DFT results

Task: estimate the r2SCANh result for Ba3Ta2Se9 [P21/c].
Answer: lattice constant a 7.421 Å, lattice constant b 12.536 Å, lattice constant c 17.754 Å and cell angle β 97.24 degrees
In experiments on it, a = 7.358, b = 12.374, c = 17.593 Å (monoclinic Ba3TM2Se9 type, 273 K, single-crystal XRD, on the paper's own axes).

Q: What does HSE06+D3 give for titanium(III) oxide chloride (TiOCl) [Pmmn]?
A: The energy of formation is -2.61 eV per atom.
Measurements on it find a formation enthalpy of -184.2 kcal/mol (298 K).

Q: What does HSE06 hybrid DFT give for hcp hafnium metal [P63/mmc]?
A: The elastic constant C33 is 214 GPa, the elastic constant C44 is 74.4 GPa and the elastic constant C66 is 68.0 GPa.
As measured, it has a C33 of 196.9 GPa (hcp, single crystal, 298 K, contains 4.1 mass% Zr), a C44 of 55.7 GPa (hexagonal, single crystal, 293 K) and a C66 of 52 GPa (single crystal, 298 K).

Q: What does HSE06, corrected for spin-orbit coupling give for ottemannite ditin trisulfide?
A: The computed least direct gap is 1.70 eV.

Q: What does r2SCAN0 give for Yb2CdS4 [Fd-3m] (remark: in its own antiferromagnetic order)?
A: The net moment is 0.00 μB per atom.

Task: estimate the r2SCAN0 result for beta-K3AlF6 [I4/m].
Answer: volume 14.9 Å³ per atom

Q: What does DFT (PBEsol) give for skutterudite CeRu4Sb12?
A: The isotropic shear modulus is 60.8 GPa, the isotropic Young's modulus is 153 GPa, the isotropic Poisson's ratio is 0.262, the elastic constant C11 is 219 GPa, the elastic constant C12 is 51.5 GPa and the elastic constant C13 is 51.5 GPa.
Measurements on CeRu4Sb12 (Im-3) find a C11 of 155 GPa (filled skutterudite, single crystal, 4.2 K, ultrasonic phase comparison).

Task: estimate the PBE0 result for Ba2ZnSi2O7 [C2/c] (remark: of the electrons alone, at long wavelengths).
Answer: refractive index 1.69 and birefringence 0.0228

Q: What does DFT-LDA give for 211 MAX phase vanadium aluminium carbide?
A: The elastic constant C33 is 354 GPa, the elastic constant C44 is 166 GPa and the elastic constant C66 is 147 GPa.

Task: estimate the PBE0 result for Ba2V2Te2O11 [P21/m].
Answer: computed least direct gap 5.47 eV

Task: estimate the vdW-DF-cx result for Li2Pd3B [P4332].
Answer: volume 12.9 Å³ per atom
Experimentally, Li2Pd3B (P4332) has a volume of 12.83 Å³/atom (diffraction).

Q: What does r2SCAN+U+rVV10 with independent particles and G0W0's gap give for CdI2-type cobalt dibromide (geometry from r2SCAN+U with rVV10 dispersion)?
A: The electronic permittivity is 4.36.

Q: What does r2SCAN+rVV10 give for Cu3SbSe4 [I-42m]?
A: The lattice constant a is 5.637 Å and the lattice constant c is 11.226 Å.
Experiment gives it a = 5.645 Å (famatinite).

Task: estimate the vdW-DF2 result for cobalt triantimonide skutterudite.
Answer: bulk modulus 60 GPa
In experiments on CoSb3 (Im-3), the bulk modulus is 82 GPa (skutterudite, 298 K, 95% dense).

Q: What does PBE0 give for TbB4 [P4/mbm]?
A: The bulk modulus is 189 GPa.
Experimentally, it has a bulk modulus of 176.1 GPa (powder, 295 K, diamond-cell XRD to 10 GPa).

Q: What does r2SCAN+D3 give for PrNi5 [P6/mmm] (remark: 4f moments left out)?
A: The net moment is 0.30 μB per atom.

Q: What does HSEsol give for alabandite (manganese monosulfide) (remark: in its own antiferromagnetic order)?
A: The net moment is 0.00 μB per atom.

Task: estimate the revPBE+D3 result for B2 CuZn.
Answer: elastic constant C33 154 GPa, elastic constant C44 115 GPa and elastic constant C66 115 GPa
Experimentally, CuZn (Pm-3m) has a C44 of 82.4 GPa (298 K, adiabatic).

Q: What does revPBE give for orthoferrite YFO?
A: The spin moment of Fe is 3.59 μB.

Task: estimate the DFT (PBE) result for L10 TiRh.
Answer: lattice constant a 2.966 Å and lattice constant c 3.408 Å
Measurements on it find a = 2.95, c = 3.36 Å (tetragonally distorted CsCl type).

Task: estimate the r2SCAN+D3 result for Gd4GaSbS9 [Aea2].
Answer: lattice constant a 13.531 Å, lattice constant b 13.881 Å and lattice constant c 14.093 Å
Measurements on it find a = 13.573, b = 13.896, c = 14.098 Å (293 K, diffraction, on the paper's own axes).

Q: What does HSE06+D3 give for Ba2BiFeS5 [Pnma]?
A: The computed band gap is 2.10 eV.
Measurements on Ba2BiFeS5 (Pnma) find a band gap of 1.28 eV (orthorhombic Pnma, powder, UV-vis-NIR absorption).

Q: What does vdW-DF-cx give for alpha-tungsten silicide?
A: The elastic constant C33 is 549 GPa, the elastic constant C44 is 206 GPa and the elastic constant C66 is 210 GPa.
Measurements on it find a C33 of 552.3 GPa, a C44 of 211.6 GPa and a C66 of 217.5 GPa.

Q: What does DFT (PBE) give for MnNb2O6 [Pbcn]?
A: The computed band gap is 1.57 eV.

Task: estimate the r2SCAN with spin-orbit coupling, by independent particles and with the shift to HSE06's gap, where absorption reaches 1 per μm result for zinc-blende InP [F-43m] (on the r2SCAN+rVV10 structure).
Answer: computed optical gap 1.47 eV
Experiment gives it a band gap of 1.34 eV (zincblende, 300 K).

Q: What does revPBE+D3 give for NaAlGe [P4/nmm]?
A: The energy of formation is -0.21 eV per atom.

Q: What does r2SCAN+D4 give for Na3Sn2ClF6 [R-3c]?
A: The lattice constant a is 5.701 Å and the lattice constant c is 42.626 Å.
In experiments on Na3Sn2ClF6 (R-3c), a = 5.741, c = 43.503 Å (296 K, X-ray diffraction).

Q: What does DFT-LDA give for fcc caesium?
A: The volume is 96.4 Å³ per atom.
In the lab, Cs (Im-3m) shows a volume of 111.66 Å³/atom (78 K, diffraction).

Q: What does RPBE give for α-lithium ferrophosphate?
A: The lattice constant a is 10.599 Å, the lattice constant b is 6.114 Å and the lattice constant c is 4.802 Å.
Experimentally, it has a = 10.324, b = 6.006, c = 4.69 Å (293 K, diffraction, on the paper's own axes).

Q: What does r2SCAN+D3 give for La3Te4 [I-43d]?
A: The lattice constant a is 9.649 Å.
Experiment gives La3Te4 (I-43d) a = 9.626 Å (cubic Th3P4 type, 300 K, powder XRD Rietveld).

Q: What does HSEsol give for CaCl2-type CaBr2 [Pnnm]?
A: The volume is 32.2 Å³ per atom.
When CaBr2 (Pnnm) is measured, the volume is 32.74 Å³/atom (diffraction).

Task: estimate the r2SCANh result for Na6Si3OS8 [P21/c] (at the r2SCAN geometry).
Answer: computed band gap 4.70 eV
In experiments on Na6Si3OS8 (monoclinic), the band gap is 3.57 eV.